Task: estimate the hybrid DFT (HSE06) result for an isolated sheet of Re2S3Se (remark: doubtful: this k-mesh is coarse for a metal).
Answer: work function 4.44 eV

Task: estimate the PW91 result for orthorhombic AlBi2In (Amm2) (remark: without LO-TO splitting).
Answer: top zone-centre optical mode 164 cm^-1

Q: What does GLLB-SC give for zinc blende AlP (F-43m) (+1.6% biaxial strain in the (111) plane, other dimensions held)?
A: The electron effective mass is 0.35 m_0.

Task: estimate the revPBE result for tetragonal Ag3Ni3Sn2 (P4mm) (remark: doubtful: it includes the strain energy of another functional's geometry).
Answer: formation energy per atom 0.10 eV atom⁻¹

Q: What does LAK give for tetragonal AlGeNa (P4/nmm) (remark: doubtful: it includes the strain energy of another functional's geometry)?
A: The formation energy per atom is -0.19 eV atom⁻¹.

Task: estimate the Stillinger-Weber (force field) result for tetragonal Cd2HgSeTe2 (I-4m2).
Answer: C44 24.01 GPa, Poisson's ratio (Hill) 0.305, longitudinal acoustic velocity (polycrystalline average) 3.320 km s⁻¹, isotropic aggregate VS 1.757 km s⁻¹ and Debye temperature from elastic wave velocities 184.8 K

Task: estimate the DFT-PBE result for MgPbO2 (Amm2) (-1% biaxial strain in the (010) plane).
Answer: theoretical VBM–CBM gap 0.63 eV

Task: estimate the RPBE result for TiNbO4 (I-4m2) (+2.4% biaxial strain in the (001) plane).
Answer: DOS within ~0.2 eV of EF 0.646 states/eV per atom

Q: What does DFT-PBE give for cubic Mo (Im-3m)?
A: The V/N is 15.8 Å³/atom.
When it is measured, the volume is 15.59 Å³/atom (diffraction).

Q: What does PBEsol+D3(BJ) give for tetragonal BaCaO6Sn2 (P4/mmm)?
A: The electron effective mass is 0.19 m_0.

Q: What does HSE06@PBE give for tetragonal CdHgI4 (P-4m2) (-2.25% biaxial strain in the (001) plane)?
A: The theoretical VBM–CBM gap is 2.42 eV.

Task: estimate the TPSS result for HfTiS4 (Cmmm) (remark: doubtful: the gap is so narrow that the bands may be crossed or inverted).
Answer: theoretical minimum vertical band gap 0.073 eV

Q: What does PBE+U give for orthorhombic CoCrCuO4 (Cmcm)?
A: The highest spin magnetic moment among all atomic sites is 2.660 Bohr magnetons.

Q: What does HSE06@PBE give for cubic double perovskite Ba2BiO6Ta (+1.5% uniaxial strain along [001], other dimensions held)?
A: The theoretical minimum vertical band gap is 3.857 eV.
Experimentally, Ba2BiO6Ta (R-3) has a band gap of 3.2 eV (film, 40 nm, optical absorption).

Task: estimate the DFT-PBEsol result for Mg3Zn5O8 (P3m1).
Answer: electron effective mass 0.24 m_0

Q: What does MACE-MPA-0 (machine-learned potential) give for rhombohedral Li2O6TiW (R3) (-1.2% uniaxial strain along [0001])?
A: The energy relative to the unstrained structure is 0.814 meV atom⁻¹ and the stress along the uniaxial loading direction (positive for tension) is -2.057 GPa.